Measurements on La (Fm-3m) find a volume of 37.13 Å³/atom (diffraction). We ran DFT (PBEsol) on bcc lanthanum metal and found that its mean atomic volume is 35 Å3/atom. When Ta₂NbN₃ in P6̄m2, No. 187 is calculated with DFT-LDA (remark: doubtful: it includes the strain energy of another functional's geometry), the formation energy per atom is -1.6 eV per atom. We ran PET-MAD-S 1.6 (machine-learned potential) on Zr₂AlN in P6₃/mmc, No. 194 (-1% (0001) biaxial strain) and found that its mean atomic volume is 16 Å3/atom. We ran DFT (PBEsol) on A15 V₃Ge ((001) in-plane biaxial strain of -4.5%, no out-of-plane cell relaxation) and found that its electronic DOS in a window of about ±0.2 eV centered on the Fermi energy is 1.158 states/eV per atom, its E_strained − E_unstrained is 80.73 meV atom⁻¹ and its mean in-plane stress σ∥ (positive = tensile) is -25.40 GPa. We ran DFT (PBE) on TiNbRu₂ in P4/mmm, No. 123 (+2% (001) biaxial strain) and found that its mean atomic volume is 16 Å3/atom. In the lab, unstrained BN (hexagonal layered, P63/mmc) shows a band gap of 6.08 eV (two-photon excitation spectroscopy). We ran GW (G₀W₀@PBEsol) on wurtzite boron nitride (-1.5% (0001) biaxial strain) and found that its calculated band-gap energy is 6.6 eV. We ran r2SCAN meta-GGA on CuCo₂Ni in P6̄m2, No. 187 and found that its electronic DOS in a window of about ±0.2 eV centered on the Fermi energy is 0.853 states/eV per atom, its average Fermi velocity is 3.452 10⁵ m/s, its spin polarization near the Fermi level is -68.62 % and its largest single-site spin moment (m_max) is 1.872 μ_B. We ran r2SCAN meta-GGA on CuSe in Cmcm (+2.25% uniaxial strain along [001], other dimensions held) and found that its avg. NN distance rNN is 2.363 Å, its smallest first-neighbour distance of copper is 2.285 Å and its d_max from Cu to its first coordination shell is 2.505 Å. When a sheet of VOCl (vanadium(III) oxide chloride) (under an in-plane biaxial strain of -1%) is calculated with r2SCAN+rVV10, the EA is 5.6 eV. We ran PET-OMat-S (machine-learned potential) on LaSbFe₂O₆ in R3, No. 146 and found that its lowest zone-centre optic mode frequency (negative when imaginary) is 63.10 1/cm. We ran HSE06 hybrid DFT on a sheet of GaSe (gallium(II) selenide) and found that its calculated minimum vertical band gap is 3.000 eV. Measurements on Pt (fcc, Fm-3m) find a bulk modulus of 276 GPa (298 K, annealed). When hcp Pt in P63/mmc is calculated with EAM (force field), the bulk modulus K is 269 GPa. When SnO (stannous oxide) in Pmn2₁, No. 31 is calculated with vdW-DF, the energy difference ΔE with respect to the Cmc21 phase is -25.03 meV atom⁻¹. When a sheet of YI₃ (yttrium(III) iodide) (keeping the BiI₃ lattice) is calculated with HSE06 hybrid DFT, the ionization energy is 7.4 eV. When tetragonal hafnium dioxide (-1% (001) biaxial strain) is calculated with rSCAN, the E_strained − E_unstrained is 4.721 meV atom⁻¹ and the mean in-plane stress σ∥ (positive = tensile) is -6.603 GPa. We ran DFT (PBEsol) on AuBO₂ in P3m1, No. 156 and found that its formation energy per atom is -0.9 eV per atom.